When Nb3Mo3Ge2Si in P-62m is calculated with GGA-PBEsol, the formation energy is -0.5 eV/atom.
When MoCoSi in P-62m (keeping the TiCoSi lattice) is calculated with GGA-PBEsol (remark: doubtful), the resistivity at 300 K is 144 μΩ cm.
We ran HSE on InGaP2 in Cmmm and found that its calculated band gap is 1.8 eV. Experimentally, Ga0.5In0.5P (alloy, F-43m) has a band gap of 1.85 eV (direct).
When Cs4Au4Se2TeS in Imm2 is calculated with HSE (remark: without LO-TO splitting), the highest zone-center phonon is 327 cm-1.
We ran HSEsol+SOC on LiYTe2 in I41/amd and found that its volume is 28 Å³/atom.
We ran HSE on NaMgP in F-43m (on the lattice of NaMgAs) and found that its calculated band gap is 1.9 eV.
We ran GGA-PBEsol on AgCNS in Pnnm (remark: without LO-TO splitting) and found that its highest zone-center phonon is 2170 cm-1. When AgCNS (C2/c) is measured, the highest zone-centre phonon is 2150 cm⁻¹ (powder, Raman).
When chalcopyrite CuAlS2 is calculated with HSE06+BSE, the refractive index at 589 nm with excitons is 2.577. As measured, CuAlS2 (I-42d) has a refractive index of 2.4 (chalcopyrite).
We ran vdW-DF-C09 on Y3Au2Zn in P4/mmm and found that its density of states within about 0.4 eV of the Fermi level is 0.740 states/eV per atom.
When Rh10SnPb in C2/m (+1% uniaxial strain along [100]) is calculated with r²SCAN, the density of states within about 0.4 eV of the Fermi level is 1.190 states/eV per atom, the energy relative to the unstrained cell is 1.019 meV/atom and the uniaxial stress, positive in tension is 1.996 GPa.
When IrPt in Pm-3m is calculated with HSE, the calculated band gap is 0.0 eV.
When MgIn2ZrN4 in I-42m is calculated with r²SCAN, the lattice constant a is 4.931 Å, the lattice constant c is 9.797 Å, the density is 5.594 g/cm³ and the mean distance to the nearest neighbour is 2.104 Å.
We ran PET-OMat-S (machine-learned potential) on Ti4WC4 in I4/m and found that its volume is 11 Å³/atom.
When rock-salt GaN in Fm-3m is calculated with sX-LDA, the calculated smallest direct gap is 3.625 eV. Experimentally, GaN (hexagonal, P63mc) has a band gap of 3.4 eV.
When V4ReMo3 in Fmmm is calculated with HISS, the lowest optical phonon at the zone centre (negative if imaginary) is 165.5 cm⁻¹.
We ran optB88-vdW on La4Sb2S3 in P-3m1 (remark: without LO-TO splitting) and found that its highest zone-center phonon is 228 cm-1.